r2SCANh gives monoclinic W8Ti8Tl7NaO40F8 (Cm, no. 8) a heat of formation of -2.59 eV per atom.
r²SCAN predicts that orthorhombic Hf3CP (Cmcm, no. 63) has a heat of formation of -1.13 eV per atom.
Measurements on Bi2Te2Se (R-3m) find a formation enthalpy of -102 kJ/mol (at 298 K, by electromotive force measurements). r2SCAN+rVV10 predicts that tetradymite-type Bi2Te2Se (R-3m, no. 166) has a heat of formation of -0.34 eV per atom.
HSE predicts that ilmenite-type zinc metagermanate (R-3, no. 148) has a heat of formation of -1.64 eV per atom.
r²SCAN gives Ni4Cu3Al (I4/mmm) a heat of formation of -0.15 eV per atom.
r2SCAN+rVV10 gives tetragonal Sn3In8ReMg4As16 (I-4m2, no. 119) a heat of formation of -0.29 eV per atom.
r2SCAN+rVV10 gives tetragonal lanthanum oxytelluride (I4/mmm, no. 139) a heat of formation of -3.34 eV per atom.
When K2WO4 (monoclinic, C2/m) is measured, the formation enthalpy is -1580 kJ/mol. r²SCAN gives tetragonal dipotassium tungstate (I4/mmm, no. 139) a heat of formation of -2.28 eV per atom.
r²SCAN gives cubic zirconium diselenide (Fd-3m, no. 227) a heat of formation of -1.57 eV per atom.
As measured, Cr7C3 (Pnma) has a formation enthalpy of -149.2 kJ/mol, or -0.1546 eV/atom (298 K, adiabatic oxygen combustion calorimetry). GGA-PBEsol predicts that orthorhombic heptachromium tricarbide (Pnma, no. 62) has a heat of formation of -0.19 eV per atom.
HSE gives monoclinic ZnCd7Cu16Si8S32 (Cm, no. 8) a heat of formation of -0.66 eV per atom.
r2SCAN+rVV10 predicts that BaCuScSe3 (Cmcm) has a heat of formation of -1.75 eV per atom.
r2SCAN+rVV10 gives orthorhombic LuNi5Sn intermetallic (Pnma, no. 62) a heat of formation of -0.35 eV per atom.
HSE gives Sr3WO6 (R-3) a heat of formation of -2.78 eV per atom.
r2SCAN+U predicts that NdCrO3 (Pnma) has a heat of formation of -3.16 eV per atom.
r2SCAN+rVV10 gives trigonal nickel iridium chloride (NiIrCl6) (P-31c, no. 163) a heat of formation of -0.86 eV per atom.
r²SCAN gives monoclinic In2Ba7Se6F8 (C2/m, no. 12) a heat of formation of -2.99 eV per atom.
r²SCAN gives monoclinic yttrium aluminum molybdenum oxide (Y7Al24MoO48) (C2, no. 5) a heat of formation of -3.36 eV per atom.
HSE06+D3 predicts that tetragonal Cd2SbBr (I-42d, no. 122) has a heat of formation of -0.28 eV per atom.
r²SCAN predicts that TiRh2Sn2 (Pmmn) has a heat of formation of -0.63 eV per atom.
r²SCAN predicts that tetragonal Mg2Ag6In intermetallic (I4/mmm, no. 139) has a heat of formation of -0.10 eV per atom.
r2SCAN+rVV10 predicts that tetragonal ordered Na2Se0.5S0.5 (P4/mmm, no. 123) has a heat of formation of -1.26 eV per atom.
r²SCAN predicts that Sr2Ta8O11 (I4/mmm) has a heat of formation of -2.50 eV per atom.
r2SCAN+rVV10 predicts that cubic Ni2TaGa intermetallic (Fm-3m, no. 225) has a heat of formation of -0.38 eV per atom.
r²SCAN predicts that monoclinic Zr4CN (C2/m, no. 12) has a heat of formation of -1.02 eV per atom.
r2SCAN+U+rVV10 gives triclinic strontium magnesium chromium fluoride (SrMg3Cr8F48) (P-1, no. 2) a heat of formation of -2.62 eV per atom.
r2SCAN+rVV10 gives orthorhombic strontium zirconium oxide (Sr3Zr2O7) (Ccce, no. 68) a heat of formation of -3.53 eV per atom.
r²SCAN predicts that monoclinic scandium platinum germanide (Sc2PtGe) (P21/m, no. 11) has a heat of formation of -1.15 eV per atom.
r2SCAN+D4 gives Zr3Te2 (I4/mmm) a heat of formation of -0.85 eV per atom.
r²SCAN predicts that cubic HoPt3 intermetallic (Pm-3m, no. 221) has a heat of formation of -1.14 eV per atom.
r2SCAN+rVV10 predicts that orthorhombic silver magnesium indium sulfide (AgMg2InS4) (Pmn21, no. 31) has a heat of formation of -1.10 eV per atom.
rev-vdW-DF2 gives cubic Ne63Cu (Fm-3m, no. 225) a heat of formation of 0.03 eV per atom.